{"compound": "C2S (Ca2SiO4)", "space_group": "C2/c, monoclinic", "experiment": "Ca2SiO4 (β (larnite), P21/c): refractive index = 1.715 (at 589 nm)", "method": "HSE06+BSE", "n(589 nm) with excitonic effects": 1.784}
{"compound": "Ga2S2Te", "space_group": "I41md, tetragonal", "system": "+3% uniaxial strain along [100], other dimensions held", "method": "PET-OMAD-S (machine-learned potential)", "strain energy Es [meV per atom]": 4.594, "stress along the uniaxial loading direction (positive for tension) [GPa]": 1.859}
{"compound": "RbBa2AgBr6", "space_group": "R3, rhombohedral", "method": "r²SCAN+SOC", "average volume per atom [Å^3/atom]": 40}
{"compound": "rocksalt calcium telluride", "space_group": "Fm-3m, cubic", "experiment": "bulk modulus = 42 GPa (powder)", "method": "PET-OMAD-S (machine-learned potential)", "K0 [GPa]": 42}
{"compound": "RbK5P2", "space_group": "P3m1", "system": "-1.5% biaxial strain in the (0001) plane", "method": "r2SCAN", "remark": "without LO-TO splitting", "highest Γ-point phonon frequency [cm-1]": 180}
{"compound": "wurtzite InP", "space_group": "P63mc", "system": "-1.6% uniaxial strain along [11-20]", "experiment": "InP (P63mc): band gap = 1.42 eV (nanostructure, 300 K, photoluminescence)", "method": "HSE06", "computed min. direct gap [eV]": 1.388, "strain energy Es [meV per atom]": 2.004, "stress along the uniaxial loading direction (positive for tension) [GPa]": -1.567}
{"compound": "Ba3Ga2O6", "space_group": "I4/mmm, tetragonal", "method": "LDA", "formation energy [eV atom⁻¹]": -2.6}
{"compound": "Fe3CoSn8", "space_group": "P422", "method": "vdW-DF-C09", "remark": "not the ground state", "N(E) within ~0.4 eV of EF [states/eV per atom]": 0.756, "spin polarisation in the vicinity of the Fermi level [%]": -35.72, "max. atomic spin moment ms [μB]": 1.943}
{"compound": "Cd2In2O5", "space_group": "R3m", "method": "MACE-MPA-0 (machine-learned potential)", "average volume per atom [Å^3/atom]": 15}
{"compound": "chalcopyrite ZnSiP2", "space_group": "I-42d", "experiment": "band gap = 2.17 eV (chalcopyrite)", "method": "AM05", "computed Eg [eV]": 1.2}
{"compound": "ScMo2B4", "space_group": "Immm, orthorhombic", "method": "PET-OMAD-S (machine-learned potential)", "average volume per atom [Å^3/atom]": 10}
{"compound": "Rh5Pt", "space_group": "P4/mmm, tetragonal", "method": "WC", "N(E) within ~0.4 eV of EF [states/eV per atom]": 1.452}